According to DFT-PBEsol, strontium gallium tantalate (Sr₂GaTaO₆) (I4/m) (-3% uniaxial strain along [001], other dimensions held) has a lowest Γ-point phonon frequency excluding acoustic modes (imaginary reported as negative) of -77.80 1/cm, a mean electronic dielectric constant ε∞ of 4.534, a directionally averaged long-wavelength refractive index of 2.129 and a Δn (ne − no) of 0.009. At the MACE-MPA-0 (machine-learned potential) level, N3 Ti2 Zr1 (Immm) shows a mean atomic volume of 10.6 Å³ per atom. At the DFT-PBEsol level, Ge2 Nb1 Si2 Zr1 (C2) shows a mean atomic volume of 15.9 Å³ per atom. At the LAK level, alpha-sodium molybdate (+1% uniaxial strain along [001]) shows a mean atomic volume of 13.2 Å³ per atom. In experiments on unstrained Na2MoO4 (Fd-3m), the volume is 13.50 Å³/atom (298 K, diffraction).